Computed values

formula; symmetry; system; functional; remark; result; observed
tetragonal NbK3O8; No. 121; -; DFT (r2SCAN); -; heat of formation -1.58 eV/atom; -
B6O; R-3m; -0.8% uniaxial strain along [1-100]; DFT (PBEsol); doubtful; directional harmonic mean hole mass ⟨1/mh*⟩⁻¹ 0.547 m_0; -
rocksalt cesium chloride; No. 225; -; DFT (PBE); -; static dielectric constant 6.5; CsCl (Pm-3m): static permittivity 7.2 (infrared reflectivity oscillator fit)
orthorhombic RbCsSiBrI5; No. 44; (001) in-plane biaxial strain of +0.8%; DFT (PBEsol); -; V/N 38.9 Å³/atom; -
orthorhombic ZrHf2Y; No. 25; -; DFT (PBEsol); -; "shear sound speed (polycrystalline) 2.305 km/s; Debye temperature derived from elastic moduli 265.8 K"; -
hexagonal NbHfN2; No. 187; -; PET-OMat-S (machine-learned potential); -; V/N 11.3 Å³/atom; -
rhombohedral perovskite AlBiO3; -; -; DFT (PBE); -; electron band mass 0.42 m_0; -
CuPt-ordered In0.5Ga0.5P; -; -3.6% equibiaxial strain in (10-10), other strain components zero; PET-OMat-S+D3(BJ) (machine-learned potential); -; lowest ω_opt(Γ) (< 0 if imaginary) 37.81 cm-1; -
In3GaN4; Cm; -; DFT (r2SCAN); -; computed VBM–CBM gap 0.33 eV; -
tetragonal CuIrTi2; No. 123; -; optB86b-vdW; -; "DOS within ~0.2 eV of EF 0.907 states/eV per atom; mean Fermi velocity ⟨vF⟩ 2.081 10⁵ m/s"; -
rhombohedral SnAs2P2I2; No. 160; -; PBE+D3(BJ); -; heat of formation 0.06 eV/atom; -
monoclinic CSi9; No. 8; -; PW91; -; DOS within ~0.2 eV of EF 0.032 states/eV per atom; -
orthorhombic SnMn2V; No. 40; -; DFT (r2SCAN); doubtful; "density of states at the Fermi energy 0.758 states/eV per atom; spin polarisation of the electronic states near the Fermi level -14.59 %; maximum atom-resolved spin moment 3.170 Bohr magnetons"; -
In2GaSb3; Imm2; +3.6% uniaxial strain along [100]; DFT (PBEsol); -; "a 4.684 Å; cell parameter along the b axis 13.53 Å; c lattice constant 6.248 Å; ρ 5.573 g/cc; ⟨dNN⟩ 2.720 Å; min. Ga–1NN distance 2.649 Å"; -
tetragonal perovskite lead titanate; -; -; hybrid DFT (HSE06); -; computed Eg (direct) 3.450 eV; -
A15 AuNb3; -; uniaxial strain ε = +3% along [110]; DFT (PBEsol); -; "DOS within ~0.2 eV of EF 1.401 states/eV per atom; energy relative to the unstrained structure 6.487 meV/atom; uniaxial stress (+ tensile, − compressive) 4.505 GPa"; -
monoclinic Mo2NbSe4; No. 12; -; DFT (PBEsol); -; DOS within ~0.2 eV of EF 0.562 states/eV per atom; -
rocksalt aluminum arsenide; -; -; DFT (PBEsol); -; V/N 18.1 Å³/atom; AlAs (F-43m): volume 22.67 Å³/atom (diffraction)
SnSiO4; Cmmm; -; PBE+U; -; computed VBM–CBM gap 1.84 eV; -
trigonal Ni9Fe2Mn; No. 164; (0001) in-plane biaxial strain of +4.5%; PET-OMat-S (machine-learned potential); -; "energy relative to the unstrained structure 48.48 meV/atom; mean in-plane stress σ∥ (positive = tensile) 14.06 GPa"; -
tetragonal ZrSnSi2O8; No. 119; -; rigid-ion Morse (force field); -; bulk modulus 235 GPa; -
phosphorus (P); -; nanosheet; DFT-LDA; -; in-plane ⟨Y2D⟩ 57.52 N/m; -
monoclinic TiY2SiO7; No. 8; -; DFT (r2SCAN); -; V/N 13.9 Å³/atom; -
hexagonal KAs4O6I; No. 191; -; DFT (PBEsol); -; computed Eg (direct) 2.990 eV; -